{"formula": "Ta3TiMo2Pt2", "sg": "I4mm", "xc": "mBEEF", "volume [Å³ per atom]": 16}
{"formula": "KLiPb2S3", "sg": "Cm", "xc": "HSE12s+SOC", "volume [Å³ per atom]": 32}
{"formula": "Cs2AgAuSe2", "sg": "P-6m2", "xc": "DFT-PBEsol", "volume [Å³ per atom]": 31}
{"formula": "Zn2Si", "sg": "Fm-3m", "xc": "DFT-r2SCAN", "volume [Å³ per atom]": 17}
{"formula": "SrZrSe3", "sg": "Pnma", "xc": "DFT-r2SCAN", "volume [Å³ per atom]": 26}
{"formula": "tetragonal CsO2", "sg": "I4/mmm", "case": "+1.2% biaxial strain in the (001) plane", "observed": "unstrained CsO2 (I4/mmm): volume = 24.55 Å³/atom (diffraction)", "xc": "PET-OMat-S (machine-learned potential)", "volume [Å³ per atom]": 25}
{"formula": "Ba3HfSnO7", "sg": "I4mm", "xc": "DFT-r2SCAN", "volume [Å³ per atom]": 16}
{"formula": "TiPtS3Se", "sg": "Pm", "xc": "SCAN+rVV10", "volume [Å³ per atom]": 20}
{"formula": "TiNbCo4", "sg": "Pmma", "xc": "DFT-r2SCAN", "remark": "doubtful", "volume [Å³ per atom]": 13}
{"formula": "2H-MoSSe", "sg": "P63mc", "xc": "DFT (LDA)", "volume [Å³ per atom]": 18}
{"formula": "Nb6FeBi2", "sg": "P-62m", "xc": "DFT-PBEsol", "volume [Å³ per atom]": 18}
{"formula": "Pb2Se3", "sg": "C2/c", "xc": "DFT-PBEsol", "volume [Å³ per atom]": 27}